{"formula": "hafnium germanate", "sg": "Cmmm", "case": "Al_Ge center, 1 out of 4", "xc": "PET-OMat-S (machine-learned potential)", "substitution energy E_sub [eV]": -1.78}
{"formula": "Fe6Co3PdNi2", "sg": "Cmmm", "case": "neutral Pd_Fe center (next to 4 Co, 4 Fe, 2 Ni and 2 Pd), 24-site supercell, all Δμ = 0 relative to the elemental phases", "xc": "GGA-PBEsol", "E_form [eV]": 0.13}
{"formula": "antimony phosphide", "case": "free-standing 2D crystal, +4.5% in-plane biaxial strain", "xc": "GGA-PBE", "remark": "doubtful", "valence band maximum below the vacuum level [eV]": 4.54}
{"formula": "Mg6Te5Se", "sg": "P31m", "xc": "PET-OMat-S (machine-learned potential)", "Hill shear modulus [GPa]": 12.89, "E_Hill [GPa]": 34.63, "elastic tensor component C11 [GPa]": 55.53, "elastic tensor component C12 [GPa]": 30.68, "elastic tensor component C13 [GPa]": 24.60, "elastic tensor component C33 [GPa]": 59.50}
{"formula": "LiCuHf2Se5", "sg": "Cmcm", "case": "free-standing 2D crystal, 2-layer", "xc": "PBE+D3(BJ)", "mean nearest-neighbour (NN) spacing [angstrom]": 2.557, "vertical height h between the lowest and highest atoms [angstrom]": 11.75, "average interlayer spacing [angstrom]": 6.335}
{"formula": "YSc3In2N6", "sg": "Pmm2", "xc": "GGA-PBEsol", "mean atomic volume [Å^3/atom]": 12.2}
{"formula": "Nb2WMoSe8", "sg": "Pmm2", "case": "Br_Se center (site 2 of 4), 1 out of 16", "xc": "r²SCAN+rVV10", "substitution energy E_sub [eV]": -0.81}
{"formula": "TiMoN2(11-20) surface", "sg": "P-6m2", "case": "thickness t = 7.2 Å", "xc": "GGA-PBEsol", "surface formation energy [J/m2]": 2.42}
{"formula": "Sn3Ge2(100) surface", "sg": "P4/mbm", "case": "thickness t = 12.0 Å", "xc": "WC", "near-Fermi-level density of states (DOS, window half-width ≈ 0.2 eV) [states/eV per atom]": 0.452}
{"formula": "MoPt2Si3", "sg": "Pmc21", "case": "As substituting for Si (next to 1 Mo, 5 Pt and 2 Si), 1 in 12", "xc": "GGA-PBEsol", "substitution energy E_sub [eV]": 1.15}
{"formula": "Sc4In3N7", "sg": "C2/m", "case": "Sn substituting for In (site 1 of 2), 1 in 6", "xc": "r²SCAN+D3(BJ)-ATM", "theoretical largest E_g near the Fermi energy [eV]": 1.752, "theoretical HOMO-LUMO gap [eV]": 0.000}
{"formula": "FeCoB", "sg": "Ima2", "case": "neutral V_Fe center, in-plane biaxial strain of +1.5%, (001)-oriented ({100} in the tetragonal setting), supercell size 24 atoms, elemental reference states", "xc": "MACE-MPA-0 (machine-learned potential)", "E_form [eV]": 1.97}
{"formula": "ThTc2Si2", "sg": "I4/mmm", "case": "neutral V_Tc center, +1.6% biaxial epitaxial strain on (001) (ordered-phase indexing), 25-atom simulation cell, elemental phases as reference", "xc": "AM05", "remark": "doubtful: it includes the strain energy of another functional's geometry", "E_form [eV]": 1.88}
{"formula": "niobium disulphide", "sg": "P63/mmc", "xc": "GGA-PBE", "remark": "doubtful: it includes the strain energy of another functional's geometry", "formation energy [eV/atom]": -1.11, "experiment": "NbS2 (phase not stated): formation enthalpy -356 kJ/mol (298.15 K)"}
{"formula": "MgCd3SSe3(11-20) surface", "sg": "R3m", "case": "thickness t = 4.2 Å", "xc": "RPBE", "theoretical bandgap energy [eV]": 2.57}
{"formula": "TiNbB2(010) surface", "sg": "Amm2", "case": "thickness t = 8.2 Å", "xc": "DFT-LDA", "near-Fermi-level density of states (DOS, window half-width ≈ 0.2 eV) [states/eV per atom]": 0.735}
{"formula": "SrAg4AsSb", "sg": "R3m", "xc": "GGA-PBEsol", "near-Fermi-level density of states (DOS, window half-width ≈ 0.4 eV) [states/eV per atom]": 0.156}
{"formula": "cadmium(II) chloride", "sg": "R-3m", "case": "free-standing 2D crystal, 1L nanosheet", "xc": "r²SCAN", "m_e* [m_e]": 0.47}
{"formula": "Al4PAs2Sb", "sg": "Pm", "case": "Te substituting for Sb, 1 in 4", "xc": "AM05", "theoretical largest E_g near the Fermi energy [eV]": 1.123, "theoretical HOMO-LUMO gap [eV]": 0.000}
{"formula": "1T-hafnium diselenide", "case": "free-standing 2D crystal, 2-layer", "xc": "optB88-vdW", "theoretical minimum direct energy gap [eV]": 1.486, "experiment": "bulk HfSe2 (1T, P-3m1): smallest direct gap 2.02 eV (reflectivity)"}
{"formula": "LaIn2Ga4", "sg": "Cmm2", "xc": "r²SCAN", "remark": "doubtful: it includes the strain energy of another functional's geometry", "formation energy [eV/atom]": -0.35}
{"formula": "hexagonal zinc(II) selenide", "case": "neutral V_Se center, +2% biaxial strain in the (0001) plane, 36-atom supercell", "xc": "GGA-PBE", "average outward relaxation of the first-neighbor shell around the defect [angstrom]": -0.076, "maximum host-atom displacement Δr_max [angstrom]": 0.835}
{"formula": "barium hydride chloride", "case": "(100) slab, approximately 9 Å thick, with Pb on the outermost Ba sites", "xc": "PBE0@PBE", "conduction band minimum below the vacuum level [eV]": 2.17}
{"formula": "yttrium dialuminide", "sg": "Fd-3m", "case": "neutral V_Y center, 24-atom supercell, Al-rich conditions", "xc": "BLYP", "remark": "doubtful: it includes the strain energy of another functional's geometry", "E_form [eV]": -0.43}